1. bcc Fe: PBE density of states within about 0.2 eV of the Fermi level 0.928 states/eV per atom, mean Fermi velocity 4.182 10⁵ m/s, spin polarisation near the Fermi level 46.35 %, largest spin moment on one atom 2.140 μB; vs experiment: ordered moment = 2.2 μB (for Fe, by neutron scattering)
2. HfZrSe2Te2 (space group Pm): PBE+D3(BJ) (remark: doubtful: the k-mesh, or the interpolation on it, may be too coarse) density of states within about 0.2 eV of the Fermi level 0.219 states/eV per atom
3. monoclinic IrTe₂ (space group C2/m): PBEsol density of states within about 0.2 eV of the Fermi level 0.221 states/eV per atom
4. α-Bi₂Pd (space group C2/m), (010) slab, 4.3 Å film: r2SCAN density of states within about 0.2 eV of the Fermi level 0.533 states/eV per atom
5. B33 ZrNi, (001) slab, 8.1 Å film: PBE density of states within about 0.2 eV of the Fermi level 0.966 states/eV per atom
6. cubic IrCoAl₂ (space group Fm-3m): RPBE density of states within about 0.2 eV of the Fermi level 0.393 states/eV per atom, mean Fermi velocity 3.433 10⁵ m/s
7. orthorhombic PdSn (space group Pnma), (010) slab, 7.9 Å film: rev-vdW-DF2 density of states within about 0.2 eV of the Fermi level 0.497 states/eV per atom
8. FeMo2 (space group P-3m1), (11-20) surface, 4.3 Å film: PBEsol density of states within about 0.2 eV of the Fermi level 1.298 states/eV per atom, spin polarisation near the Fermi level -4.06 %, largest spin moment on one atom 2.214 μB
9. orthorhombic PdNiGe₂ (space group Pmn2₁), (010) slab, 5.6 Å film: optB86b-vdW density of states within about 0.2 eV of the Fermi level 0.663 states/eV per atom
10. trigonal MnFeNi (space group P3m1), (11-20) slab, 6.1 Å film: PBE (remark: doubtful) density of states within about 0.2 eV of the Fermi level 1.594 states/eV per atom
11. B19 TiAu (space group Pmma), (110) surface, 4.9 Å film: RPBE density of states within about 0.2 eV of the Fermi level 1.189 states/eV per atom, spin polarisation near the Fermi level 13.46 %, largest spin moment on one atom 0.685 μB
12. monoclinic AuCuAl₂ (space group P2₁/m): RPBE density of states within about 0.2 eV of the Fermi level 0.231 states/eV per atom